We ran DFT-PBEsol on Au4Ga3Bi3 [P3m1] (on the lattice of Au4Ga3Sb3) and found that its elastic tensor component C33 is 141.1 GPa, its elastic tensor component C44 is 12.20 GPa, its Poisson's ratio (Voigt–Reuss–Hill average) is 0.438, its longitudinal wave speed cL in a polycrystal is 3.229 km/s, its polycrystalline transverse sound velocity is 1.073 km/s and its Debye temperature from elastic constants is 130.3 K.

We ran HSE06+D3(BJ) on triclinic C12H16Cl2AuN4O2 [No. 2] ((001)-plane biaxial strain: +0.8%) and found that its calculated band gap is 0.00 eV.

We ran PBEsol+DMFT on tetragonal Bi1 Sb1 Ti2 Zr2 [No. 107] and found that its calculated band gap is 0.00 eV.

When tetragonal ordered Mg0.2Cd0.8S0.2Te0.8 [No. 119] (using the MgHg4STe4 cell parameters) is calculated with B3PW91, the calculated minimum direct band gap is 2.103 eV.

We ran PET-OMat-S (machine-learned potential) on tetragonal As2 P1 Sc4 Se1 [No. 123] and found that its formation enthalpy is -1.49 eV/atom.

We ran DFT-r2SCAN on cubic Pd7 V1 [No. 225] and found that its elastic tensor component C44 is 90.50 GPa, its maximum site-projected spin moment is 2.162 Bohr magnetons, its Poisson's ratio (Voigt–Reuss–Hill average) is 0.345, its longitudinal wave speed cL in a polycrystal is 4.862 km/s, its polycrystalline transverse sound velocity is 2.365 km/s and its Debye temperature from elastic constants is 322.1 K.

When hexagonal ordered Cs2KSb0.5P0.5 [No. 187] (under uniaxial strain of -1% in the [0001] direction) is calculated with PET-OMAD-S+D3(BJ) (machine-learned potential), the V/N is 40.2 Å³ per atom.

We ran PET-OMat-S (machine-learned potential) on hexagonal C2 Ta1 V2 [No. 194] and found that its softest optical mode frequency at q = 0 (negative if unstable) is -68.91 cm^-1.

When tetragonal As1 Np1 Se1 [No. 129] is calculated with DFT-PBEsol, the V/N is 20.8 Å³ per atom.

We ran GAM on tetragonal chromium mononitride [No. 139] and found that its D(E) averaged from about 0.4 eV below to about 0.4 eV above EF is 0.651 states/eV per atom and its maximum site-projected spin moment is 2.778 Bohr magnetons. Experimentally, CrN (orthorhombic antiferromagnetic, Pnma) has an ordered moment of 2.36 μB (for Cr, neutron diffraction).

When rhombohedral copper aluminium diselenide [No. 160] is calculated with PET-OMAD-S (machine-learned potential), the V/N is 21.4 Å³ per atom. In experiments on CuAlSe2 (I-42d), the volume is 21.54 Å³/atom (diffraction).

We ran CHGNet 0.3.0 (machine-learned potential) on Ca3WO6 [P21/c] (-1.2% uniaxial strain along [100]) and found that its elastic strain energy is 0.637 meV per atom and its longitudinal stress in uniaxial tension (+) or compression (−) is -1.269 GPa.

We ran MS-PBEl on monoclinic ordered K2Au2Sn0.5Si0.5 [No. 5] and found that its calculated band gap is 0.00 eV.

We ran DFT-PBEsol on Pd4NiAuSn2 [Pmmm] (remark: without LO-TO splitting) and found that its highest Γ-point phonon frequency is 208 cm^-1.

When trigonal Au1 Ba6 Ni1 [No. 163] is calculated with DFT-HSE06, the formation enthalpy is -0.20 eV/atom.

We ran DFT-r2SCAN on tetragonal H1 Nd1 S1 [No. 129] and found that its maximum site-projected spin moment is 2.716 Bohr magnetons.

We ran DFT-PBEsol on Zn2Cd3SeTe4 [Cm] and found that its V/N is 30.1 Å³ per atom.

When Cs2KIrO6 [Fm-3m] is calculated with DFT (LDA), the Hill shear modulus is 27.29 GPa, the E_VRH is 70.62 GPa, the elastic tensor component C11 is 121.4 GPa, the elastic tensor component C12 is 25.02 GPa and the elastic tensor component C44 is 18.29 GPa.

When trigonal Co5 Ir2 Ni3 [No. 156] is calculated with PET-OMat-S (machine-learned potential), the softest optical mode frequency at q = 0 (negative if unstable) is 38.77 cm^-1.

When hexagonal Cu1 Li1 Se1 [No. 194] is calculated with PBE0-1/3, the calculated band gap is 2.81 eV.

We ran vdW-DF2 on MnRh2S4 [Fd-3m] (remark: without LO-TO splitting) and found that its highest Γ-point phonon frequency is 320 cm^-1.

We ran r²SCAN+D3(BJ) on gray arsenic (under uniaxial strain of +3% in the [11-20] direction) and found that its elastic strain energy is 5.505 meV per atom and its longitudinal stress in uniaxial tension (+) or compression (−) is 2.893 GPa.

When fcc titanium is calculated with rMS-RPBEl, the calculated band gap is 0.00 eV. Experiment gives Ti (P63/mmc) a band gap of 0 eV (a metal, no gap).

We ran DFT-HSE06 on tetragonal ditantalum silicide [No. 140] and found that its V/N is 16.0 Å³ per atom.